Formula	Space group	Case	Functional	Remark	Result	experiment
hexagonal TaVS4	P-6m2	Nb_Ta, 1 in every 4 substituted	SevenNet-l3i5 (machine-learned potential)	doubtful: it includes the strain energy of another functional's geometry	substitution energy E_sub 0.13 eV	-
Lu2TaNbO8	P2	F substituting for O (site 2 of 4), 1 in 16	DFT-PBE	-	total magnetization of the cell 1 Bohr magnetons	-
TiTaCN	R3m	S substituting for C, 1 in 7	DFT-r2SCAN	-	density of electronic states g(E) within roughly 0.4 eV on either side of the Fermi level 0.375 states/eV per atom	-
YCl3	C2/m	-	PBE+D3(BJ)	-	atomic volume 30.2 A^3/atom	volume = 31.05 Å³/atom (diffraction)
monoclinic Zr3NbMoWN6	Cm	-	DFT (LDA)	doubtful: it includes the strain energy of another functional's geometry	formation energy per atom -1.35 eV per atom	-
fcc aluminum	-	(111) slab, film thickness 20.9 Å	SevenNet-0 (machine-learned potential)	-	surface energy γ 0.59 J m-2	Al (Fm-3m): mean surface energy = 1.08 J/m² (solid at melting point)
tetragonal HfTi2N3	I4/mmm	-	DFT-PBEsol	-	density of electronic states g(E) within roughly 0.2 eV on either side of the Fermi level 0.360 states/eV per atom; GH 182.2 GPa; Young's modulus (Voigt–Reuss–Hill average) 450.8 GPa; single-crystal elastic constant C11 540.3 GPa; single-crystal elastic constant C12 223.4 GPa; single-crystal elastic constant C13 116.5 GPa	-
α-silicon nitride	-	Ga_Si (site 1 of 2), 1 in every 12 substituted	PW91	doubtful: it includes the strain energy of another functional's geometry	substitution energy E_sub 3.78 eV	-
orthorhombic ZrPtSi2	Pmn2_1	-	DFT-PBEsol	-	minimum optical phonon frequency ω_min at the Γ point (imaginary modes negative) 90.62 cm-1	-
rhombohedral GaAl3O6	R-3	(11-20) slab, film thickness 9.7 Å	DFT-PBEsol	-	calculated energy gap 3.14 eV	GaAl3O6 (alloy, R-3c): band gap = 7.88 eV (film, XPS energy-loss onset)
Ni2In3	P-3m1	(0001) surface, 5.3 Å film	PW91	-	density of electronic states g(E) within roughly 0.2 eV on either side of the Fermi level 0.678 states/eV per atom	-
ε-tungsten semicarbide	-	N_C (site 2 of 2), 1 in every 9 substituted	DFT-PBE	-	unit-cell parameter a 5.244 angstrom; c lattice constant 4.781 angstrom; avg. dopant–NN distance (6 neighbors) 2.136 angstrom; ΔV_atom/V_atom -0.095 %	-
orthorhombic TiCoCu2	Pmmm	(110) slab, film thickness 6.5 Å	DFT-PBE	-	calculated energy gap 0.00 eV	-
monoclinic GaNbS2Se2	Pm	isolated sheet, 1-layer	PBE+D3(BJ)	-	nearest-neighbor distance averaged over all atoms 2.436 angstrom; thickness between the outermost atoms 3.150 angstrom; unit-cell parameter a 3.415 angstrom; unit-cell edge length b 6.454 angstrom	-
rhombohedral Li2BiSbO6	R3	-	PBE+D3(BJ)	doubtful	hole effective mass mh* harmonically averaged over directions 3.539 m_e	-
tetragonal CuO (copper(II) oxide)	P4_2/mmc	(101) slab, film thickness 10.1 Å	vdW-DF2	-	work function Φ 5.77 eV	CuO (C2/c): work function = 5.34 eV (photoemission)
orthorhombic RuIr3O8	Cmmm	V_O (q = 0) (site 2 of 3), 24-atom supercell, elemental reference states	DFT-PBE	-	formation energy 3.32 eV	-
trigonal Pb3GeSn2	P3m1	(11-20) slab, film thickness 7.1 Å	DFT-PBE	-	IP 4.12 eV	-
trigonal Ga2SeS	P3m1	-	r2SCAN+D3(BJ)	-	calculated energy gap 1.57 eV	-
cubic Au (gold)	Fm-3m	(111) slab, film thickness 11.7 Å	EAM (force field)	-	surface energy γ 1.20 J m-2	Au (fcc, Fm-3m): mean surface energy = 1.4 J/m² (solid surface tension)
InGaSSe	-	isolated sheet	PBE+D3	doubtful	conduction band minimum below the vacuum level 4.53 eV	-
PbSn3O4	P4mm	sheet, 1 layer	HSE06@PBE	-	calculated energy gap 3.62 eV	-
rock-salt BaSe	Fm-3m	-	DFT-PBEsol	-	formation energy per atom -2.05 eV per atom	formation enthalpy = -89 kcal/mol (298.15 K)
monoclinic TaNbP2	Pc	(010) slab, film thickness 4.7 Å	DFT-PBEsol	-	surface energy γ 2.33 J m-2	-
trigonal HfZr2N3	P-3m1	C_N (site 4 of 4), 1 in every 18 substituted	DFT-PBE	-	unit-cell parameter a 3.182 angstrom; c lattice constant 16.46 angstrom; avg. dopant–NN distance (6 neighbors) 2.292 angstrom; ΔV_atom/V_atom 0.410 %	-
monoclinic In2GaAlAs4	Cm	(010) slab, film thickness 10.5 Å	LAK	-	calculated energy gap 1.39 eV	-
fluorite-type PtAl2	Fm-3m	(111) surface, 10.2 Å film	DFT-PBEsol	-	nearest-neighbor distance averaged over all atoms 2.509 angstrom; distance between the top and bottom atomic planes of the slab 7.965 angstrom; shortest nearest-neighbor distance 2.485 angstrom	-
Mo2TeS3	-	sheet	DFT-PBEsol	-	hole effective mass mh* harmonically averaged over directions 0.692 m_e	-
Sn2TeSe	P4/mmm	-	DFT-PBEsol	doubtful	GH 30.61 GPa; Young's modulus (Voigt–Reuss–Hill average) 76.94 GPa; Poisson's ratio νH in the Hill approximation 0.257; longitudinal sound velocity vl (polycrystalline) 3.814 km s⁻¹; polycrystalline transverse sound velocity 2.182 km s⁻¹; elastic Debye temperature θD 235.8 K	-
orthorhombic Fe2CoAu	Pmmm	(110) slab, film thickness 4.3 Å	DFT-PBEsol	-	work function Φ 4.87 eV	-
orthorhombic TiVO4	Pmn2_1	(100) slab, film thickness 7.3 Å	DFT-r2SCAN	-	largest single-site spin moment (m_max) 0.623 Bohr magnetons	-
GaF3	R-3c	Si substituting for Ga, 1 in 8	DFT (LDA)	doubtful: it includes the strain energy of another functional's geometry	substitution energy E_sub -0.35 eV	-